Computed values

CeSn3 in Pm-3m / AM05 / cell volume per atom: 24.9 Å3/atom; vs measured: volume = 26.14 Å³/atom (diffraction)
LiCu3TiS4 in P-43m / DFT (PBE) / cell volume per atom: 18.6 Å3/atom
AlZrNi₂ in No. 225 / AM05 / cell volume per atom: 13.9 Å3/atom
AlPd₂ in No. 62 / r2SCAN-L / cell volume per atom: 14.6 Å3/atom